Computed values

Task: estimate the DFT-PBEsol result for PrBC (I4mm).
Answer: average volume per atom 15.1 Å³ per atom

Experiment gives unstrained TiO2 (P42/mnm) a volume of 10.41 Å³/atom (diffraction).
Q: What does DFT-PBEsol give for TiO2(B) (+1.6% biaxial strain in the (001) plane)?
A: The average volume per atom is 12.1 Å³ per atom.

Task: estimate the DFT-r2SCAN result for LaPbAlTiO6 (P42/mmc) (-3% biaxial strain in the (001) plane).
Answer: average volume per atom 11.2 Å³ per atom

Q: What does PET-OMat-S (machine-learned potential) give for tin bismuth selenide (Sn2Bi2Se5) (Cm)?
A: The average volume per atom is 30.5 Å³ per atom.

Q: What does DFT-PBE give for ordered Mg0.25Zn0.75S (Pmm2) (+3% biaxial strain in the (001) plane)?
A: The average volume per atom is 21.3 Å³ per atom.

Q: What does SevenNet-0 (machine-learned potential) give for intermetallic Cu3Al (P-3m1)?
A: The average volume per atom is 12.5 Å³ per atom.

Q: What does DFT-PBEsol give for kappa-Fe3AlC?
A: The average volume per atom is 10.4 Å³ per atom.

Task: estimate the rev-vdW-DF2 result for GeBi4Te7 (P-3m1).
Answer: average volume per atom 33.4 Å³ per atom

Q: What does PBE+D3(BJ) give for hafnium tin oxide (HfSnO4) (P-3m1) (-2% biaxial strain in the (0001) plane)?
A: The average volume per atom is 13.4 Å³ per atom.

Q: What does DFT-PBEsol give for GeSn2N4 (Pm)?
A: The average volume per atom is 14.8 Å³ per atom.

Q: What does PET-MAD-S 1.6 (machine-learned potential) give for palladium nickel germanide (PdNiGe2) (Pmn21) (-0.5% uniaxial strain along [100])?
A: The average volume per atom is 14.8 Å³ per atom.

Task: estimate the DFT-PBEsol result for ordered Hf0.25Zr0.75O2 (Pmm2) (+1% uniaxial strain along [010]).
Answer: average volume per atom 11.1 Å³ per atom

Q: What does DFT-PBE give for RbLaZr2O6 (Amm2) (+2.4% biaxial strain in the (001) plane)?
A: The average volume per atom is 15.1 Å³ per atom.

Q: What does PET-OMAD-S (machine-learned potential) give for intermetallic Ti3Nb (Pm-3m)?
A: The average volume per atom is 16.9 Å³ per atom.

Q: What does DFT-r2SCAN give for thorium zirconium oxide (ThZr2O6) (P-31m)?
A: The average volume per atom is 14.3 Å³ per atom.

Experiment gives BaCl2 (Fm-3m) a volume of 32.95 Å³/atom (diffraction).
Task: estimate the PET-MAD-S 1.6+D3(BJ) (machine-learned potential) result for hexagonal BaCl2.
Answer: average volume per atom 28.9 Å³ per atom